DFT results

Task: estimate the r2SCAN+rVV10 result for Ga substituting for Cd (site 1 of 4) in Mg3Cd4S6Se [Cm] (1 in 8).
Answer: calculated largest eigenvalue gap in the neighborhood of the Fermi level 2.067 eV and calculated HOMO-LUMO energy gap ΔEHL 0.000 eV

Q: What does HISS give for a neutral Ti vacancy defect (Vac_Ti) in TiNb₃C₃ [R3m] (28-site supercell)?
A: The density of states within about 0.4 eV of the Fermi energy is 0.357 states/eV per atom.

Task: estimate the r²SCAN result for Mg₄IrPtSn₂ [P-6m2].
Answer: unit-cell parameter a 4.566 Å and lattice parameter c 8.564 Å

Task: estimate the BEEF-vdW result for the (001) surface of MnCoPt2Ni2 [P2/m] (19.0 Å film).
Answer: electron work function 5.14 eV

Q: What does r2SCAN+SOC give for Ba substituting for Ca in CaTiNbIr2 [I-4m2] (1 in 5)?
A: The density of states within about 0.4 eV of the Fermi energy is 0.607 states/eV per atom.

Task: estimate the r²SCAN result for a two-dimensional structure of Hf₂ZrS₄Se₂.
Answer: E_vac − E_VBM 6.45 eV

As measured, PtS2 (P-3m1) has an optical gap of 1.6 eV (nanostructure, 1 layer).
Q: What does HSEsol give for a sheet of PtS2 [R-3m] (2 layers)?
A: The calculated band gap Eg is 2.09 eV.

Task: estimate the HISS result for Ca6Pt5Au [Immm].
Answer: calculated band gap Eg 0.00 eV

Task: estimate the r²SCAN result for Pb₅Sn₃S₈ [Pmm2].
Answer: ΔHf -0.56 eV/atom

Q: What does LDA give for Si replacing Al (Si_Al) in Nb₆PtAl [Pm-3] (1 of 4 replaced) (remark: doubtful: it includes the strain energy of another functional's geometry)?
A: The substitution energy is -0.69 eV.

Task: estimate the optB88-vdW result for Ta₂CN [P-6m2].
Answer: density of states within about 0.4 eV of the Fermi energy 0.509 states/eV per atom

Q: What does HSE06 give for ZrTi₂WC₄ [C2/m]?
A: The ΔHf is -0.75 eV/atom.